Simulation summary

r²SCAN gives monoclinic zirconium(II) oxide [C2/m, no. 12] a density of 6.52 g/cm³, an energy above competing phases of 208 meV/atom, a cohesive energy of 6.96 eV/atom and a states at Fermi level of 0.18 per eV per atom.
Meep, on r2SCAN with the gap of HSE06 predicts that triclinic Cu4Si2SeS5 [P1, no. 1] has a wire-grid transmittance at 248 nm of 41 %.
r²SCAN predicts that Nd3Sc2Al3O12 [Ia-3d] (remark: 4f levels left out) has a computed band gap of 4.27 eV.
r2SCAN+rVV10 gives Sb2SiO5 [C2/c] a volume of 13.7 Å³ per atom.
r²SCAN predicts that the triclinic CsRb3Hf4Ge3O16(1-11) surface [P1, no. 1] has a surface energy of 0.65 J/m².
r2SCAN+D4 predicts that triclinic Hg9Sc2Ge4F24 [P-1, no. 2] has a density of 7.24 g/cm³, an energy above competing phases of 6 meV/atom and a states at Fermi level of 0.05 per eV per atom.
a photodiode's simulation (drift-diffusion, with HSE06's gap and AMSET on r2SCAN's bands) gives tetragonal CdZn3Se2S2 [P-4m2, no. 115] (wavelength: 405, thickness: 500, diameter: 20, bias: 1.2, gap: HSE06, bands: semilocal) a quantum efficiency at 405 nm of 97 % and a saturation current density of 7172.7 A/cm².
r²SCAN gives AgCuNiO4 [P2/m] (remark: the magnetic order is undecided) a net moment of 0.01 μB per atom.
Boltzmann equation in r2SCAN gives palmierite-type tribasic barium phosphate (temperature: 300) a mean lattice thermal conductivity in r2SCAN at 300 K of 1.86 W/(m K), a lattice thermal conductivity in its worst direction at 300 K by the Boltzmann equation in r2SCAN of 1.72 W/(m K), a ratio of the best direction's lattice thermal conductivity to the worst's at 300 K by the Boltzmann equation in r2SCAN of 1.25, a mean width of the phonons, as a share of their frequency, at 300 K by the Boltzmann equation in r2SCAN of 2.90 % and a share of the lattice thermal conductivity that is tunnelling between modes at 300 K by the Boltzmann equation in r2SCAN of 12.00 %.
HSE06 gives rhombohedral HgAl2Se2 [R-3m, no. 166] a computed band gap of 0.60 eV.
r²SCAN predicts that monoclinic Ca4Dy2NiAl2O11 [C2/m, no. 12] (nonmagnetic calculation) has a volume of 11.6 Å³ per atom.
r²SCAN predicts that rhombohedral Ca6N2Te3 [R-3c, no. 167] has an electronic permittivity by r2SCAN of 6.00.
HSE06 predicts that triclinic RhTa5O10F8 [P-1, no. 2] has a computed least direct gap of 3.78 eV and a computed band gap with spin-orbit coupling of 3.71 eV.
r²SCAN gives orthorhombic Ba3Al2TiO4(BO3)2F2 [Amm2, no. 38] a bulk modulus of 136 GPa.
r2SCAN+rVV10 gives NF3 [Fd-3] an energy of formation of -0.55 eV per atom.
HSE06 gives monoclinic KVCl6 [C2/c, no. 15] a computed least direct gap of 1.77 eV.
r²SCAN gives rhombohedral ordered CaSe0.5S0.5 [R-3m, no. 166] an energy of formation of -2.39 eV per atom.
HSE06 predicts that HgCd2ZnSb4 [Pc] has a computed least direct gap of 0.50 eV.
HSE06 gives HgZnTe2 [P-4m2] a computed band gap of 0.90 eV.
r²SCAN gives rhombohedral MnFe3Si4 [R3, no. 146] a volume of 11.1 Å³ per atom.
Boltzmann equation in PET-MAD, on a structure that the potential relaxed and DFT didn't predicts that hexagonal LiAlSn3O8 [P63mc, no. 186] (temperature: 300) has a mean lattice thermal conductivity at 300 K by the Boltzmann equation in a learned potential of 8.56 W/(m K), a lattice thermal conductivity in its best direction at 300 K by the Boltzmann equation in a learned potential of 9.52 W/(m K), a lattice thermal conductivity in its worst direction at 300 K by the Boltzmann equation in a learned potential of 6.66 W/(m K), a ratio of the best direction's lattice thermal conductivity to the worst's at 300 K by the Boltzmann equation in a learned potential of 1.43, a mean lattice thermal conductivity with one isotope of each element at 300 K by the Boltzmann equation in a learned potential of 8.85 W/(m K) and a mean width of the phonons, as a share of their frequency, at 300 K by the Boltzmann equation in a learned potential of 1.49 %.
HSE06 predicts that orthorhombic Cs3VTe3S [Pnma, no. 62] has a computed band gap of 1.75 eV.
vdW-DF3-opt2 gives rhombohedral moly disulfide a density of 5.01 g/cm³ and an energy above competing phases of -293 meV/atom. When MoS2 (R3m) is measured, the density is 5.0098 g/cm³ (3R, single crystal).
r²SCAN gives trigonal SrC3H [P-3m1, no. 164] a volume of 13.0 Å³ per atom.
r2SCAN+U predicts that FePt2SbO8 [Imm2] has a volume of 11.0 Å³ per atom.
phonons at Γ and the response to a field (r2SCAN+rVV10) predicts that tetragonal NaIn5Te8 [I-4m2, no. 119] (temperature: 600, bands: hse06, carriers: holes, doping: 19) has a static permittivity, as AMSET was given it of 11.8 and a polar phonon's effective energy of 14 meV.
r2SCAN+rVV10 gives orthorhombic K2Mg3Te4 [C222, no. 21] a largest coupling of a longitudinal thickness vibration of 0.3 %, a largest longitudinal piezoelectric stress coefficient of 0.09 C/m², a largest transverse coefficient e31,f of a clamped film of 0.15 C/m², a largest harvesting figure e31,f²/ε of 0.3 GPa and a hydrostatic piezoelectric coefficient of 0.0 pC/N.
r²SCAN predicts that trigonal LaSbSiO6 [P312, no. 149] (temperature: 300) has a lattice thermal conductivity in its best direction at 300 K by the Boltzmann equation in r2SCAN of 9.65 W/(m K), a mean lattice thermal conductivity with one isotope of each element at 300 K by the Boltzmann equation in r2SCAN of 9.00 W/(m K), a share of the heat-carrying phonons' scattering that is by four-phonon collisions at 300 K by the Boltzmann equation in r2SCAN of 3.9 %, a free path beyond which half of the heat is carried at 300 K by the Boltzmann equation in r2SCAN of 30.2 nm, a lattice thermal conductivity along a at 300 K by the Boltzmann equation in r2SCAN of 9.65 W/(m K) and a lattice thermal conductivity along b at 300 K by the Boltzmann equation in r2SCAN of 9.65 W/(m K).
HSE06 gives orthorhombic Li3TlF6 [Pna21, no. 33] a computed band gap of 5.30 eV.
G0W0 from r2SCAN (with r2SCAN's spin-orbit coupling added) gives rhombohedral lutetium triiodide [R-3c, no. 167] a computed least direct gap by G0W0 with spin-orbit coupling of 4.44 eV and a computed excess of the least direct gap over the band gap by G0W0 with spin-orbit coupling of 0.20 eV.
r²SCAN gives the A15 Mo3Ir(210) surface a surface energy of 2.98 J/m².
HSE06 predicts that orthorhombic mercuric bromoiodide [Cmc21, no. 36] has a computed band gap of 2.90 eV. Experiment gives HgIBr (alloy, Cmc21) a band gap of 2.7 eV (approximate absorption edge from UV-vis diffuse reflectance).